Computed values

compound, space group, system, theory, result, lab value
PbZnO2, "P4mm, tetragonal", uniaxial [110] strain of +2.4%, rev-vdW-DF2, lattice constant a 4.052 Å; c lattice constant 3.994 Å; crystallographic density D_x 7.716 g cm⁻³; average nearest-neighbour interatomic distance 2.134 Å; shortest center-to-vertex distance in the O coordination polyhedron 2.049 Å; distance from oxygen to the furthest atom in its first coordination sphere 2.049 Å, -
SnBi2Se2S, "Imm2, orthorhombic", -, DFT (PBE), lattice constant a 4.618 Å; b-axis length 6.075 Å; c lattice constant 11.74 Å; crystallographic density D_x 7.325 g cm⁻³; average nearest-neighbour interatomic distance 2.989 Å; shortest center-to-vertex distance in the Sn coordination polyhedron 2.972 Å, -
Pt2PdNiSi4, "Pm, monoclinic", +1.5% isotropic strain within the (001) plane, DFT (PBEsol), lattice constant a 5.531 Å; b-axis length 3.563 Å; c lattice constant 5.813 Å; crystallographic density D_x 9.676 g cm⁻³; average nearest-neighbour interatomic distance 2.378 Å; shortest center-to-vertex distance in the Pd coordination polyhedron 2.418 Å, -
Sb2Se2Te, R-3m, -, rev-vdW-DF2, lattice constant a 4.150 Å; c lattice constant 29.00 Å; crystallographic density D_x 6.094 g cm⁻³; average nearest-neighbour interatomic distance 2.903 Å, a = 4.115 Å (tetradymite type)
ordered Hf0.5Zr0.25Ti0.25Se2, "P-3m1, trigonal", +2.4% isotropic strain within the (0001) plane, r²SCAN+D3(BJ), lattice constant a 3.800 Å; c lattice constant 24.27 Å; crystallographic density D_x 6.171 g cm⁻³; average nearest-neighbour interatomic distance 2.662 Å; shortest center-to-vertex distance in the Ti coordination polyhedron 2.608 Å; distance from titanium to the furthest atom in its first coordination sphere 2.608 Å, -
HfZr5N6, "C2/m, monoclinic", uniaxial [010] strain of +0.5%, DFT (PBEsol), lattice constant a 5.558 Å; b-axis length 9.692 Å; c lattice constant 5.558 Å; crystallographic density D_x 8.459 g cm⁻³; average nearest-neighbour interatomic distance 2.252 Å; shortest center-to-vertex distance in the Zr coordination polyhedron 2.269 Å, -
WSnTe4, "P3m1, trigonal", under 3 GPa pressure, rev-vdW-DF2, lattice constant a 3.630 Å; c lattice constant 13.86 Å; crystallographic density D_x 8.535 g cm⁻³; average nearest-neighbour interatomic distance 2.877 Å; shortest center-to-vertex distance in the Sn coordination polyhedron 3.000 Å; distance from tin to the furthest atom in its first coordination sphere 3.008 Å, -
PdNiSn2, "Pmc21, orthorhombic", uniaxial [010] strain of +1.5%, DFT (PBEsol), lattice constant a 3.827 Å; b-axis length 6.313 Å; c lattice constant 5.889 Å; crystallographic density D_x 9.396 g cm⁻³; average nearest-neighbour interatomic distance 2.573 Å; shortest center-to-vertex distance in the Sn coordination polyhedron 2.543 Å, -
PbZrO3, "Amm2, orthorhombic", uniaxial [100] strain of -2.4%, DFT (PBE), lattice constant a 4.054 Å; b-axis length 5.960 Å; c lattice constant 6.119 Å; crystallographic density D_x 7.782 g cm⁻³; average nearest-neighbour interatomic distance 2.093 Å; shortest center-to-vertex distance in the Pb coordination polyhedron 2.358 Å, "PbZrO3 (Amm2): a = 4.134, b = 5.89, c = 5.897 Å (diffraction, on the paper's own axes); unstrained PbZrO3 (Pbam): density 8.3 g/cm³"
2H delafossite AgAlO2, -, +1% isotropic strain within the (0001) plane, DFT (PBEsol), lattice constant a 2.911 Å; c lattice constant 12.14 Å; crystallographic density D_x 6.218 g cm⁻³; average nearest-neighbour interatomic distance 1.969 Å; shortest center-to-vertex distance in the Ag coordination polyhedron 2.087 Å; distance from silver to the furthest atom in its first coordination sphere 2.087 Å, "unstrained AgAlO2 (2H, P63/mmc): a = 2.896, c = 12.219 Å (single crystal, X-ray diffraction)"
CsRbHfF6, "P3m1, trigonal", -, DFT (PBEsol), lattice constant a 6.229 Å; c lattice constant 4.905 Å; crystallographic density D_x 5.146 g cm⁻³; average nearest-neighbour interatomic distance 2.219 Å, -
CaEuHg, Pnma, -, PBE+U, lattice constant a 8.121 Å; b-axis length 5.140 Å; c lattice constant 9.898 Å, -
ordered Ge0.25Si0.75, "Cmcm, orthorhombic", -, r2SCAN meta-GGA, lattice constant a 7.766 Å; b-axis length 10.97 Å; c lattice constant 3.884 Å; crystallographic density D_x 3.148 g cm⁻³; average nearest-neighbour interatomic distance 2.361 Å; shortest center-to-vertex distance in the Ge coordination polyhedron 2.394 Å, -
NbWO4, "Cmmm, orthorhombic", uniaxial [010] strain of +1.6%, DFT (PBEsol), lattice constant a 6.986 Å; b-axis length 7.156 Å; c lattice constant 2.748 Å; crystallographic density D_x 8.238 g cm⁻³; average nearest-neighbour interatomic distance 2.004 Å; shortest center-to-vertex distance in the Nb coordination polyhedron 2.058 Å, -
L10 CoPd, -, +2% isotropic strain within the (001) plane, DFT (PBEsol), lattice constant a 2.682 Å; c lattice constant 3.605 Å; crystallographic density D_x 10.59 g cm⁻³; average nearest-neighbour interatomic distance 2.616 Å; shortest center-to-vertex distance in the Pd coordination polyhedron 2.616 Å; distance from palladium to the furthest atom in its first coordination sphere 2.682 Å, -
GaAl2N3, "P3m1, trigonal", -0.5% isotropic strain within the (0001) plane, DFT (PBE), lattice constant a 3.142 Å; c lattice constant 15.33 Å; crystallographic density D_x 4.199 g cm⁻³; average nearest-neighbour interatomic distance 1.915 Å; shortest center-to-vertex distance in the N coordination polyhedron 1.907 Å; distance from nitrogen to the furthest atom in its first coordination sphere 1.987 Å, -